* Fe6Ga (space group C2/m), (100) surface plane: DFT (r2SCAN) vacuum work function 4.4 eV
* wolframite-type scandium niobate: hybrid DFT (HSE06) calculated direct band gap 5.17 eV [lab value: band gap = 4.8 eV (monoclinic wolframite-type, powder, UV-vis diffuse reflectance)]
* DyAgSn (space group P63mc): DFT-PBEsol average volume per atom 23 Å³/atom
* Ti6O (space group P-31m): DFT (r2SCAN) modulus of elasticity in shear 69 GPa, Young's modulus (Y) 179 GPa
* sarcopside-type nickel(II) phosphate (space group P2_1/c): r2SCAN+U calculated bandgap 3.9 eV [lab value: band gap = 4.74 eV (powder, diffuse reflectance)]
* Ca3AlN3 (space group P2_1/c): hybrid DFT (HSE06) calculated bandgap 3.6 eV
* TiP2S6 (space group Fdd2): r2SCAN+rVV10 modulus of elasticity in shear 7 GPa, Young's modulus (Y) 17 GPa
* Hf3ZnO (space group Pm-3m): DFT (r2SCAN) crystallographic density D_x 12.32 g/cm³, E_compound − E_competing phases 281 meV/atom, cohesive energy E_c 5.67 eV per atom, electronic DOS g(E_F) 0.62 per eV per atom